dilithium chromate (#122) was studied in PBE, where its V/N equals 12 A^3/atom. In the lab, Li2CrO4 (R-3) shows a volume of 12.68 Å³/atom (diffraction).

GaInS3 (#36) was studied in r2SCAN+rVV10, where its formation energy per atom equals -0.8 eV atom⁻¹.

BeFeMo (#63) was studied in r2SCAN, where its formation energy per atom equals -0.1 eV atom⁻¹.

Within r2SCAN, O3ReSr (#167) is found to have a largest atomic magnetic moment of 1.18 Bohr magnetons, a volume magnetization μ_0M of 0.00 T and an energetic preference for ferromagnetism over the lowest-lying alternative ordering of -429 meV per magnetic atom.

Within r2SCAN, RbYBeF6 (P21/m) is found to have a magnetic moment per atom of 0.0 μB/atom.

As3Ca3La (#161) was studied in r2SCAN, where its formation energy per atom equals -1.5 eV atom⁻¹.

Within r2SCAN, Cr3AsS7 (R3) is found to have a largest atomic magnetic moment of 2.78 Bohr magnetons, a volume magnetization μ_0M of 0.53 T and an energetic preference for ferromagnetism over the lowest-lying alternative ordering of 53.7 meV per magnetic atom.

Cs2MnS4Sn (#82) was studied in PBE, where its largest atomic magnetic moment equals 3.94 Bohr magnetons, its volume magnetization μ_0M equals 0.00 T and its energetic preference for ferromagnetism over the lowest-lying alternative ordering equals -33 meV per magnetic atom.